Calculated properties

Crystal	Space group	Functional	Remark	Theoretical band gap [eV]	measured
NiPdTe	#62	HSE06	-	0.00	-
Na₂Mg₂O₃	#14	r2SCAN	-	3.31	-
Ga24SnGe5O48	P2/m	r2SCANh	-	4.04	-
Mg₂HgTe₃	#9	HSE06	-	2.07	-
Ba3Sn2P4	P21/c	HSE06	-	1.36	-
GdCo5	P6/mmm	r2SCAN	-	0.00	-
Sc₂ZrO₅	#36	HSE06	-	6.18	-
Sr(PF₆)₂	#115	HSE06	-	10.21	-
InGaAsP	R3m	r2SCAN	-	0.72	-
Li₂HfTeO₆	#146	HSE06	-	5.15	band gap 3.98 eV (powder)
CuAuInAlTe₄	#82	HSE06+D3	-	1.27	-
Be2C	Fm-3m	HSE06	-	1.92	-
Ca₄Bi₆O₁₃	#38	r2SCAN	-	2.27	band gap 2.82 eV (powder, diffuse reflectance)
LaTaN₃	#74	HSE06	-	0.00	-
AgCdGaTe₃	#8	HSE06	-	0.74	-
Bi₂Mg₄O₉	#165	r2SCAN	-	1.84	-
Tb(SeO3)Cl	Pnma	HSE06	4f levels left out	6.16	-
In₂TeSe	#160	r2SCAN+rVV10	-	0.51	-
Zr₃TeCl₇	#164	HSE06	-	1.11	-
MgHg₃Se₄	#215	HSE06 with spin-orbit coupling	-	0.64	-
NaBi₅Nb₄O₁₈	#8	HSE06	-	4.14	Na0.5Bi2.5Nb2O9 (alloy, Aurivillius, Cmc21): optical gap 3.46 eV (ceramic, 298 K, Tauc-Lorentz gap, spectroscopic ellipsometry)
BaTi₄O₉	#59	DD-RSH-CAM with spin-orbit coupling	-	5.61	band gap 3.7 eV
ZnGaPS	#160	HSE06	-	2.77	-
Cs3Tl(TeO3)2	P-3	HSE06	-	3.69	-
MgTi₈Sn₇F₄₈	#225	PBE0	-	4.64	-
Ba₂₄Bi₁₅NbO₆₄	#160	r2SCAN	-	1.98	-
HgCd₇In₁₆Br₃₂	#12	HSEsol	-	2.37	-
La₄AuTe₃	#65	HSE06	-	0.00	-
Ca₂MoO₅	#5	HSE06	-	4.55	-
Mg2B2O5	P-1	HSE06	-	7.21	-
Bi₁₅AuGe₁₆Te₄₈	#5	HSE06	-	0.35	-
sphalerite (ZnS)	-	an optimally tuned hybrid with spin-orbit coupling	-	3.98	band gap 3.6 eV (sphalerite)